1. Co3Ir2Si5 (#12), uniaxial strain ∥ [100]: +1.6%: PET-MAD-S 1.6 (machine-learned potential) volume 12.0 Å³/atom
2. β-caesium lead bromide: HSE06 volume 41.3 Å³/atom; vs experiment: CsPbBr3 (Pnma): volume = 39.83 Å³/atom (diffraction)
3. BaMg2Si2O7 (C2/c), +4.5% biaxial strain in the (001) plane: WC calculated direct band gap 4.336 eV
4. MnFe2SiGe (Pm): r2SCAN volume 13.3 Å³/atom
5. MgNi2O5 (Cmcm), no spin: GAM mean density of states in a window of roughly ±0.4 eV centred on EF 0.785 states/eV per atom
6. MoSi2W3 (#42), cell parameters taken from Ta3MoSi2: TM mean density of states in a window of roughly ±0.2 eV centred on EF 0.676 states/eV per atom
7. Al4CuRu3 (#65): LDA mean density of states in a window of roughly ±0.2 eV centred on EF 0.299 states/eV per atom
8. Lu5SSe4 (#139), under biaxial strain of -3% in the (001) plane, other dimensions fixed: HSE06 mean density of states in a window of roughly ±0.2 eV centred on EF 0.264 states/eV per atom
9. wurtzite CdTe (P63mc): PBEsol a-axis lattice constant 4.585 Å, lattice parameter c 7.520 Å, D_calc 5.822 g/cm3, average nearest-neighbor distance 2.811 Å; vs experiment: a = 4.57, c = 7.47 Å, density = 5.9 g/cm³ (wurtzite, 300 K)
10. C28H32ZnO9 (#5): r2SCAN+D3(BJ) formation energy from the elements -0.39 eV per atom
11. Al2B2Mn (#127): MGGAC net magnetic moment μ 0.44 μ_B/atom
12. InAl5P3Sb3 (P3m1), -1.6% biaxial strain in the (0001) plane: r2SCAN ε⊥ (normal to the (0001) plane) 0.817 %
13. Hg2SSeTe6Zn6 (#8): HSE06 (remark: doubtful: two programs disagree under PBEsol) a-axis lattice constant 28.26 Å
14. zirconium tritelluride (#129): SG4 (remark: doubtful) mean density of states in a window of roughly ±0.2 eV centred on EF 0.664 states/eV per atom
15. Co3FeNi3 (#176): EAM (force field) arithmetic mean of the Voigt and Reuss shear moduli 63.70 GPa, Hill Young's modulus EH 169.3 GPa, elastic stiffness constant C11 265.6 GPa, elastic stiffness constant C12 149.8 GPa, elastic stiffness constant C13 90.97 GPa, elastic stiffness constant C33 293.9 GPa
16. Al2As2Ga3N3 (#5), biaxially strained by +1.5% in the (001) plane: r2SCAN (remark: doubtful) reciprocal of the direction-averaged inverse hole effective mass 0.363 m_e
17. Al4GaN5 (#87), uniaxial strain ∥ [100]: -4.5%: HSE06 lattice parameter c 4.138 Å, D_calc 4.974 g/cm3, average nearest-neighbor distance 1.937 Å, minimum distance from Al to its nearest neighbors 1.919 Å, longest center-to-vertex distance in the Al coordination polyhedron 2.069 Å, average strain perpendicular to the loading direction 1.339 %
18. LaYSbBi (R3m): r2SCAN volume 33.4 Å³/atom
19. Co4PdSc5 (#123): optB86b-vdW (remark: doubtful: it includes the strain energy of another functional's geometry) formation energy from the elements -0.51 eV per atom
20. Cr3FeHf2 (#166): optPBE-vdW net magnetic moment μ 0.08 μ_B/atom
21. KMnBiCl6 (P312), spins alternating (10-11) planes: r2SCAN maximum local spin moment 4.532 μ_B, energy relative to the FM-initialized state -0.64 meV per Mn atom
22. GaIn4N5 (#82), biaxially strained by -1.2% in the (001) plane: SOGGA11 (remark: doubtful: the gap is so narrow that the bands may be crossed or inverted) calculated band gap Eg 0.10 eV; vs experiment: Ga0.2In0.8N (alloy, P63mc): band gap = 0.98 eV (film, 10 K, photoluminescence)
23. metallic rhodium, uniaxial strain ∥ [110]: +2%: MEAM (force field) E(ε) − E(0) 6.557 meV/atom, uniaxial stress (tension positive) 7.448 GPa
24. CsF6HgSc (#149), cell parameters taken from CsHgGaF6: r2SCAN conduction-band effective mass 0.90 m_e
25. NbRe2S4Se2 (#156): r2SCAN+D3(BJ) volume 20.0 Å³/atom
26. Ta2W3Ru4 (P-3m1): PBEsol D_calc 15.90 g/cm3, average nearest-neighbor distance 2.606 Å, a-axis lattice constant 4.413 Å, lattice parameter c 8.160 Å, average distance from the Ru site to its 8 nearest neighbors 2.734 Å
27. CrSCl (Pmmn), -1% biaxial strain in the (001) plane: rev-vdW-DF2 net magnetic moment μ 1.00 μ_B/atom
28. Au5GeZn4 (#123): r2SCAN a-axis lattice constant 3.183 Å, lattice parameter c 15.95 Å, D_calc 13.56 g/cm3, average nearest-neighbor distance 2.741 Å
29. W2PtAl3 (R-3m): PBEsol calculated band gap Eg 0.00 eV
30. LaLuO3 (P3m1), +0.8% biaxial strain in the (11-20) plane: PBEsol volume 14.4 Å³/atom
31. O4Sr3Zn (#38): evGW0@r2SCAN calculated direct band gap 3.609 eV, median optical transition energy E_med 9.673 eV
32. LiNaSe2Zn (#156): r2SCAN calculated band gap Eg 1.73 eV